First-principles data

When Ge2SiN4 in P2_1/m is calculated with DFT-LDA, the theoretical maximum gap around the Fermi energy is 2.927 eV and the theoretical energy of the lowest unoccupied state relative to the highest occupied state is 2.927 eV.
When a neutral Zn-on-Mg antisite defect in MgZn2O3 in P2_1 (24-atom cell) is calculated with HSE06@PBE, the theoretical maximum gap around the Fermi energy is 3.098 eV and the theoretical energy of the lowest unoccupied state relative to the highest occupied state is 3.098 eV. When MgZn2O3 (alloy, P63mc) is measured, the band gap is 3.99 eV (film, optical transmission).
When Bi substituting for Y (site 1 of 2) in LaY2AlO6 in R3 (1 in 6) is calculated with PBE0@PBE, the theoretical maximum gap around the Fermi energy is 5.192 eV and the theoretical energy of the lowest unoccupied state relative to the highest occupied state is 5.192 eV.
When an Al-on-Si substitution in willemite-II silicon nitride (1 in 12) is calculated with DFT (PBE), the theoretical maximum gap around the Fermi energy is 3.931 eV and the theoretical energy of the lowest unoccupied state relative to the highest occupied state is 0.000 eV. When undoped Si3N4 (amorphous) is measured, the band gap is 5.0 eV (298 K).
When a neutral As-on-Sb antisite defect (site 2 of 2) in Al3As2Sb in P3m1 (36-atom cell) is calculated with HSE06@PBE, the theoretical maximum gap around the Fermi energy is 1.081 eV and the theoretical energy of the lowest unoccupied state relative to the highest occupied state is 1.081 eV.
We ran PBE+D3(BJ) on P substituting for As (site 1 of 5) in Ga3Al2As5 in R3m (1 in 20) and found that its theoretical maximum gap around the Fermi energy is 0.967 eV and its theoretical energy of the lowest unoccupied state relative to the highest occupied state is 0.967 eV. Experimentally, Al0.40Ga0.60As (alloy, F-43m) has a band gap of 1.92 eV (film, 296 K, band-edge photoluminescence peak energy, composition by AES).
When GaAl3PAs3 in R3m is calculated with HSE06@PBE, the theoretical maximum gap around the Fermi energy is 1.896 eV and the theoretical energy of the lowest unoccupied state relative to the highest occupied state is 1.896 eV.
When a neutral vacancy on the Al sublattice in InGa2Al3P6 in P31m (36-atom cell) is calculated with DFT (PBE), the theoretical maximum gap around the Fermi energy is 1.342 eV and the theoretical energy of the lowest unoccupied state relative to the highest occupied state is 0.000 eV.
When SrCaZn4P4 in P-1 is calculated with DFT (PBEsol), the theoretical maximum gap around the Fermi energy is 0.710 eV and the theoretical energy of the lowest unoccupied state relative to the highest occupied state is 0.710 eV.
When the neutral O interstitial in Mg3S2Se in I-4m2 (30-atom cell) is calculated with DFT-LDA, the theoretical maximum gap around the Fermi energy is 2.417 eV and the theoretical energy of the lowest unoccupied state relative to the highest occupied state is 2.417 eV.
We ran DFT-LDA on trigonal Se in P3221 and found that its theoretical maximum gap around the Fermi energy is 0.303 eV and its theoretical energy of the lowest unoccupied state relative to the highest occupied state is 0.303 eV. In the lab, Se (P3221) shows a band gap of 1.8 eV (hexagonal selenium, quoted experimental value).
We ran r2SCAN meta-GGA on a neutral P-on-Sn antisite defect in ZnSnAsP in Cc (32-atom cell) and found that its theoretical maximum gap around the Fermi energy is 0.338 eV and its theoretical energy of the lowest unoccupied state relative to the highest occupied state is 0.000 eV.